We ran r²SCAN on C4 Hf1 Si1 Ti2 [P3m1] and found that its V/N is 13.0 Å³ per atom.

When PbCdSn2Te4 [P2/m] (-2.4% uniaxial strain along [001]) is calculated with BEEF-vdW, the V/N is 33.3 Å³ per atom.

We ran PET-OMat-S (machine-learned potential) on MgIr$_{2}$Sn$_{2}$ intermetallic [P$\bar{3}$m1] and found that its V/N is 19.3 Å³ per atom.

When Al3 B1 N3 Sb1 [P3m1] is calculated with BLYP, the V/N is 14.7 Å³ per atom.

When Se5 Sn3 Te1 [R3] (ε$_{biax}$ = -0.75% in the (0001) plane) is calculated with r²SCAN+rVV10, the V/N is 27.2 Å³ per atom.

We ran r²SCAN+D3(BJ) on BeCd3O4 [I-42m] and found that its V/N is 13.0 Å³ per atom.

We ran SOGGA on magnesium lanthanum arsenide (Mg$_{2}$LaAs$_{2}$) [P$\bar{3}$m1] and found that its V/N is 23.4 Å³ per atom.

We ran r²SCAN on ordered Mg$_{0.75}$Zn$_{0.25}$ZrRh [I4mm] and found that its V/N is 17.6 Å³ per atom.

We ran optB88-vdW on Ca3 S4 Sb2 Te2 [R$\bar{3}$m] and found that its V/N is 26.5 Å³ per atom.

We ran r²SCAN on ordered Ga$_{0.5}$Al$_{1.5}$NP [P3m1] and found that its V/N is 15.3 Å³ per atom.

We ran GAM on In [P63/mmc] (started as P63/mmc) and found that its V/N is 27.5 Å³ per atom. In the lab, In (I4/mmm) shows a volume of 26.02 Å³/atom (diffraction).

We ran EAM (force field) on WCo$_{3}$Al$_{2}$ intermetallic [P4/mmm] (remark: doubtful: it relaxed to a cell whose proportions differ from the given one's by over 8%) and found that its V/N is 13.9 Å³ per atom.